First-principles data

r2SCAN meta-GGA predicts that LiNbO3-type magnesium metatitanate (R3c) ((0001)-plane biaxial strain: +2%, cell clamped out of plane) has a hole effective mass (harmonic mean over directions) of 2.261 m₀, an energy relative to the unstrained structure of 11.17 meV/atom and a direction-averaged in-plane stress σ_ip (positive for tension) of 8.383 GPa. r2SCAN meta-GGA predicts that Cu6Pd2AuPt3 (I4mm) (biaxial ε_∥ = +3%, (100) plane) has a lattice parameter c of 21.35 Å, a crystal density of 13.73 g/cm^3, an avg. NN distance r_NN of 2.600 Å, a shortest bond length from Cu to its first coordination sphere of 2.591 Å, a longest Cu bond length in the first coordination shell of 2.796 Å and a strain component in the direction normal to (100) of -3.768 %. HSE06 hybrid DFT gives mercury chromite (HgCr2O4) (I4_1/amd) an atomic volume of 11.6 Å³/atom. Measurements on HgCr2O4 (Fd-3m) find a volume of 11.53 Å³/atom (293 K, diffraction). r²SCAN+D3(BJ) predicts that WMo2VSe8 (P3m1) has a Hill-averaged shear modulus G_H of 34.17 GPa, a VRH Young's modulus of 83.55 GPa, an elastic stiffness c11 of 180.1 GPa, an elastic stiffness c12 of 44.89 GPa, an elastic stiffness c13 of 11.11 GPa and an elastic stiffness c33 of 51.04 GPa. MACE-MPA-0 (machine-learned potential) predicts that Ni4Ta3 (I4/mmm) (-2% [100] uniaxial strain) has an atomic volume of 13.9 Å³/atom. BLYP predicts that GaMn7 (I4/mmm) has a magnetization M of 0.31 μ_B/atom. optPBE-vdW gives Hf2MoTiO8 (C222) a DOS within ~0.4 eV of E_F of 0.290 states/eV per atom, an electron spin polarization in an energy window around E_F of 76.17 % and a maximum spin magnetic moment on a single atom of 1.410 μB. DSH predicts that C4H5N3O5 (P-1) (biaxial ε_∥ = +0.75%, (001) plane) has a calculated E_g^dir of 5.630 eV. DFT (PBEsol) predicts that Cs2CAs2 (I4/mmm) has a m_e* of 0.85 m₀. r2SCAN meta-GGA gives Ca2PtAu (Amm2) (+2.4% uniaxial strain along [100]) a longest Ca bond length in the first coordination shell of 3.087 Å and a mean strain normal to the load axis of -0.906 %. rMS-RPBEl gives Fe2Ru9Ag (P4/mmm) (remark: doubtful: it includes the strain energy of another functional's geometry) an E_f of 0.30 eV per atom. OFR2 predicts that CoFe6Si (P4/mmm) (biaxial ε_∥ = +1.5%, (110) plane) has a calculated E_g of 0.00 eV. rMS-RPBEl gives Sn2Ge3STe4 (C2/m) (remark: doubtful: it includes the strain energy of another functional's geometry) an E_f of -0.11 eV per atom. rigid-ion Morse (force field) predicts that ecandrewsite (zinc metatitanate) (+0.5% [0001] uniaxial strain) has an energy relative to the unstrained structure of 0.204 meV/atom and a σ (uniaxial, tension positive) of 1.224 GPa. DFT (PBEsol) predicts that TaPb2ScO6 (P4/mbm) (-2% [100] uniaxial strain) has an energy relative to the unstrained structure of 3.784 meV/atom and a σ (uniaxial, tension positive) of -4.389 GPa. SevenNet-l3i5 (machine-learned potential) gives Bi6O8S (R-3) an atomic volume of 18.9 Å³/atom. DFT (PBEsol) predicts that Ti2CaBaO6 (Amm2) ((010)-plane biaxial strain: +3%, cell clamped out of plane) has a hole effective mass (harmonic mean over directions) of 1.381 m₀, an energy relative to the unstrained structure of 19.88 meV/atom and a direction-averaged in-plane stress σ_ip (positive for tension) of 8.349 GPa. SevenNet-l3i5+D3(BJ) (machine-learned potential) gives ThK4S4 (C2/m) (remark: without LO-TO splitting) a highest Γ-point phonon frequency of 274 cm⁻¹. TASK predicts that neptunium dihydride (NpH2) (Fm-3m) (biaxial ε_∥ = +1.6%, (001) plane) (remark: not the ground state) has a magnetization M of 1.48 μ_B/atom. HSE06 hybrid DFT gives SnFeNbLi (F-43m) (biaxial ε_∥ = +0.5%, (001) plane) a calculated E_g of 1.21 eV. r2SCAN meta-GGA gives Cu2HgSiSe4 (Pmn21) an onset energy of strong light absorption (abs. coeff. 10/μm) of 1.787 eV, a spectral reflectance at 589 nm of 30.95 %, a real refractive index (589 nm) of 3.330, a k at 589 nm of 0.737, a real refractive index (193 nm) of 2.248 and a k at 193 nm of 1.701. r2SCAN meta-GGA gives AlCo4Mn2Ge (P4/mmm) (+3% [001] uniaxial strain) an atomic volume of 11.5 Å³/atom. DFT (PBEsol) predicts that Co2SrO3 (Cmmm) (remark: doubtful) has a maximum spin magnetic moment on a single atom of 1.162 μB. DFT (PBEsol) gives Al5InNAs5 (Pmm2) (remark: without LO-TO splitting) a highest Γ-point phonon frequency of 446 cm⁻¹.